First-principles data

## MoCuAl4 in I4/mmm
r²SCAN results
density of states within about 0.2 eV of the Fermi level: 0.147 states/eV per atom
Drude plasma energy (mean over directions): 4.383 eV
Drude plasma energy (in the basal plane): 4.188 eV
Drude plasma energy (along c): 4.749 eV
resistivity times mean free path, ρλ (mean over directions): 24.14 10⁻¹⁶ Ω m²
resistivity times mean free path, ρλ (in the basal plane): 28.66 10⁻¹⁶ Ω m²

## half-Heusler TiIrSb, pressure: 2 GPa
HISS results
calculated band gap: 2.0 eV
measured: TiIrSb (F-43m) at ambient pressure: optical gap 2.4 eV (diffuse reflectance)

## Au4AgIn in C2/m
HSE06 results
volume: 18 Å³ per atom

## ordered LiNbSe1.5Te0.5 in P3m1
MACE-MPA-0 (machine-learned potential) results
shear modulus (Hill average): 46.55 GPa
Young's modulus (Hill average): 114.6 GPa
elastic constant C11: 161.3 GPa
elastic constant C12: 56.15 GPa
elastic constant C13: 33.07 GPa
elastic constant C33: 98.96 GPa

## strontium indium oxide in Cmcm
r²SCAN results
volume: 13 Å³ per atom
measured: SrIn2O4 (Pnma): volume 13.10 Å³/atom (diffraction)

## MgCa2S3 in Immm
r²SCAN results
formation energy: -2.2 eV per atom

## zirconium(IV) molybdate in C2/m
LDA results
calculated smallest direct gap: 3.023 eV

## alpha-mercury(II) sulfide, -3% equibiaxial strain in (10-10)
MACE-MPA-0+D3(BJ) (machine-learned potential) results
volume: 23 Å³ per atom
measured: unstrained HgS (P3221): volume 23.55 Å³/atom (diffraction)

## LiTiNO in P-6m2
r2SCAN50 results
calculated smallest direct gap: 4.481 eV

## Pd2GeSb in Pmc21
PBEsol results
density of states within about 0.2 eV of the Fermi level: 0.454 states/eV per atom
shear modulus (Hill average): 31.41 GPa
Young's modulus (Hill average): 86.39 GPa
Poisson's ratio (Hill average): 0.375
longitudinal speed of sound in a polycrystal: 4.092 km/s
transverse speed of sound in a polycrystal: 1.828 km/s

## ordered La2Te1.5Se0.5S in Pm
LDA results
volume: 33 Å³ per atom

## Ba4PO in P2/m
r²SCAN results
formation energy: -1.3 eV per atom

## MgBeZn4S6 in P3m1
PBEsol+U results
remark: doubtful
electron effective mass: 0.22 electron masses

## CdNiC2O6 in R-3, +1% equibiaxial strain in (0001)
sX-LDA results
magnetic moment: 0.2 μB per atom

## Mg2ScCu in P4mm
PBEsol results
phonon-limited resistivity at 300 K: 12 μΩ cm

## Hf2SiN4 in P-3m1
TPSS results
formation energy: -1.0 eV per atom

## Ag2Ga2S3Te in C2, +1.5% biaxial strain in the (010) plane
r²SCAN results
energy relative to the unstrained cell: 2.053 meV/atom
mean in-plane stress, positive in tension: 0.926 GPa

## Sr3MgN in Pm-3m
r²SCAN results
phonon-limited resistivity at 300 K: 30 μΩ cm

## YAgS2 in P2/m
PET-OMAD-S (machine-learned potential) results
volume: 22 Å³ per atom

## trizinc divanadate in P-1, pressure: 15 GPa
PBEsol results
remark: without LO-TO splitting
highest zone-center phonon: 892 cm⁻¹

## Sc4Co in I4/m, +1% equibiaxial strain in (100)
r²SCAN results
density of states within about 0.2 eV of the Fermi level: 1.108 states/eV per atom
energy relative to the unstrained cell: 0.889 meV/atom
mean in-plane stress, positive in tension: 0.672 GPa

## Ta2Ti3CN4 in P3m1
PBEsol results
volume: 10 Å³ per atom

## Pt2InF8 in C2/m
rVV10 results
remark: without LO-TO splitting
highest zone-center phonon: 548 cm⁻¹

## ZnCd5S4Te2 in P1
PBEsol results
calculated band gap: 0.5 eV